Simulation summary

α-MoB, +2% [001] uniaxial strain by GGA-PBEsol => V/N 10 Å^3/atom [expt.: unstrained MoB (I41/amd): volume 10.23 Å³/atom (diffraction)]
CO2 (space group Cmce), at 0.5 GPa by HSE => CBM effective mass 0.71 m₀
Cu2CaGeTe4 (space group I-4) by DFT-LDA (remark: doubtful: it includes the strain energy of another functional's geometry) => formation energy from the elements -0.2 eV/atom
InB3N2As2 (space group Pmm2, orthorhombic) by rev-vdW-DF2 => formation energy from the elements 0.4 eV/atom
AgBr4 (space group C2/m, monoclinic) by HSE06+D3(BJ) => computed band gap 0.0 eV
ScTaN2O (space group P4mm, tetragonal), at 10 gigapascals by WC => CBM effective mass 0.27 m₀
Ge3Si3N8 (space group R3) by LAK => computed band gap 4.0 eV
VMoS2Se2 (space group R3m, rhombohedral), -2.4% isotropic strain within the (0001) plane by rev-vdW-DF2 => V/N 18 Å^3/atom
V6Pt7 (space group R-3m) by GGA-PBEsol => electronic DOS in a window of about ±0.4 eV centered on the Fermi energy 1.004 states/eV per atom, spin polarization ratio near the Fermi energy 18.49 %, highest spin magnetic moment among all atomic sites 1.918 μ_B
Ta5VPt2 (space group P-4m2, tetragonal), AFM, alternating (110) planes by GGA-PBEsol => net magnetic moment μ 0.0 μ_B/atom
VPt (space group Pm-3m) by WC => computed band gap 0.0 eV
Sn4GeTe5 (space group I4, tetragonal), +3% isotropic strain within the (001) plane by HSE => computed direct band gap 0.876 eV
BiSbO4 (space group I41/amd, tetragonal) by r²SCAN => V/N 16 Å^3/atom [expt.: BiSbO4 (C2/c): volume 12.86 Å³/atom (293 K, diffraction)]
As4GeS8 (space group F-43m, cubic), at 1.5 gigapascals by HSE => length of lattice vector a 10.43 Å, density 3.677 g/cm³, mean distance to the closest neighbouring atom 2.326 Å, shortest As nearest-neighbour distance 2.401 Å, longest As–neighbour distance in the first coordination sphere 2.752 Å, relative volume change -3.132 %
LaPd3 (space group P63/mmc) by MACE-MPA-0 (machine-learned potential) => V/N 19 Å^3/atom [expt.: LaPd3 (Pm-3m): volume 18.98 Å³/atom (diffraction)]
GaAl2S3 (space group C2/m) by r2SCANh => computed band gap 2.7 eV